| Compound | Space group | Case | Theory | Computed band gap [eV] | expt. |
|---|---|---|---|---|---|
| ordered AlAs0.5Sb0.5 | P-4m2 | +1% biaxial strain parallel to (001) | HSE03 | 1.22 | - |
| Au1 Ba1 P1 | P6_3/mmc | - | revTPSS | 0.00 | - |
| CaF2 (calcium fluoride) | Fm-3m | 10 GPa | PBE0@PBE | 10.89 | CaF2 (Fm-3m) at ambient pressure: band gap 11.8 eV |
| B1 strontium telluride | - | - | WC | 1.58 | smallest direct gap 3.6 eV (optical spectroscopy) |
| SnOS | P213 | - | HSE06 | 0.90 | - |
| marcasite-type ruthenium diarsenide | Pnnm | - | LDA | 0.35 | band gap 0.69 eV (powder, temperature-dependent resistivity) |
| rock-salt calcium selenide | Fm-3m | - | PBE | 2.08 | band gap 3.85 eV |
| Si (silicon) | - | 3 GPa | HSE06 | 1.12 | Si (cubic, Fd-3m) at ambient pressure: band gap 1.12 eV (298 K) |
| fluorite-type PtAl2 | Fm-3m | +4.5% biaxial strain in the (110) plane | r2SCAN | 0.00 | unstrained PtAl2 (Fm-3m): band gap 0 eV (a metal, no gap) |
| CsSrCl3 (cesium strontium chloride) | Pm-3m | at the lattice parameters of CsCdCl3 | PBEsol | 5.58 | - |
| As1 B1 Nb2 | P6_3/mmc | - | PBE | 0.00 | - |
| ordered In0.5Ga0.5N | P-4m2 | - | HSE06 | 1.41 | In0.5Ga0.5N (alloy, wurtzite, P63mc): band gap 1.75 eV (film, 295 K, optical absorption) |